shandite-type Ni3Pb2Se2 [R-3m], -1.5% biaxial strain in the (10-10) plane
functional: PBEsol
density of electronic states g(E) within roughly 0.2 eV on either side of the Fermi level: 0.545 states/eV per atom
strain-induced change in total energy: 2.670 meV per atom
avg. in-plane stress (+ = tension): -1.558 GPa

witherite (barium carbonate) [Pnma]
functional: PBE
theoretical minimum vertical band gap: 4.533 eV

SrHfNi4Si4 [C2/m]
functional: MACE-MPA-0 (machine-learned potential)
E_form: -0.63 eV per atom

Sc3InN4 [C2/m]
functional: PBE
theoretical minimum vertical band gap: 1.436 eV

iron orthovanadate-II, shear strain of +2.25% between the [001] and [010] directions
functional: revTPSS
remark: not the ground state
net magnetic moment μ: 0.83 μB/atom

YInSc2O6 [R32], at p = 4 GPa
functional: PBEsol
relative change in volume ΔV/V_0: -2.449 %

HfWV2O8 [P2]
functional: PET-OMat-S (machine-learned potential)
incompressibility: 152 GPa

MoReS3Se [P3m1], +3% axial strain along [1-100] at fixed cross-section
functional: rev-vdW-DF2
density of electronic states g(E) within roughly 0.2 eV on either side of the Fermi level: 0.492 states/eV per atom

PbMgI4 [R-3m]
functional: rev-vdW-DF2
hole effective mass m_h* harmonically averaged over directions: 0.937 m_e

CoPd3 [Pm-3m]
functional: PW91
degree of spin polarisation around E_F: -67.12 %
maximum atom-resolved spin moment: 2.111 Bohr magnetons
experiment: CoPd3 (alloy, Fm-3m): ordered moment 2 μB (for Co, neutron diffuse scattering)

WMo3O12, sheet, +2% biaxial strain in its plane
functional: PBE
remark: doubtful
IP: 8.74 eV

Sc2PCl3 [P4/mmm]
functional: revPBE
E_form: -1.54 eV per atom

HfTiN [Cmmm]
functional: PBEsol
a-axis lattice constant: 6.954 angstrom
b-axis lattice constant: 7.508 angstrom
lattice parameter c: 3.127 angstrom
mass density: 9.780 g/cc
average nearest-neighbor distance ⟨d_NN⟩: 2.122 angstrom
d_min(N–first shell): 2.087 angstrom

cubic lanthanum aluminium oxide [Pm-3m]
functional: LDA (VWN)
theoretical minimum vertical band gap: 3.563 eV
experiment: LaAlO3 (R-3c): band gap 5.6 eV (single crystal, optical measurement)

LaRh2Ge2 [I4/mmm], at 8 GPa
functional: revPBE
density of electronic states g(E) within roughly 0.2 eV on either side of the Fermi level: 0.515 states/eV per atom

BaSrZr2O6 [Fm-3m], constrained to the BaSrTi2O6 lattice
functional: PBE
theoretical E_gap: 3.57 eV

ZrTi4N5 [Immm], +1% biaxial strain in the (001) plane
functional: r2SCAN
maximum distance from N to its first-shell neighbors: 2.229 angstrom
strain along the (001) plane normal: -0.610 %

GaAlBN3 [P3m1], at p = 2.5 GPa
functional: PBEsol
lowest optical phonon frequency at Γ (imaginary shown as negative): 137.5 cm⁻¹

In3Ga3As5Sb [Cm], +2.25% uniaxial strain along [010], other dimensions held
functional: LDA
strain-induced change in total energy: 4.422 meV per atom
uniaxial stress (+ tensile, − compressive): 2.374 GPa

chalcopyrite CdSnAs2 [I-42d]
functional: PBEsol
lowest optical phonon frequency at Γ (imaginary shown as negative): 38.97 cm⁻¹

Si3C2Ge [P3m1]
functional: LDA
E_form: 0.12 eV per atom

GeSi2O6 [C222], -0.8% (010) biaxial strain
functional: rigid-ion Morse (force field)
strain-induced change in total energy: 1.098 meV per atom
avg. in-plane stress (+ = tension): -1.475 GPa

PbHgSe2 [P-6m2]
functional: LDA
remark: doubtful: it includes the strain energy of another functional's geometry
E_form: -0.09 eV per atom

Ag3Pt3Si2 [Pmmm]
functional: MACE-MPA-0 (machine-learned potential)
remark: without LO-TO splitting
maximum zone-center phonon frequency (no LO-TO splitting): 201 cm⁻¹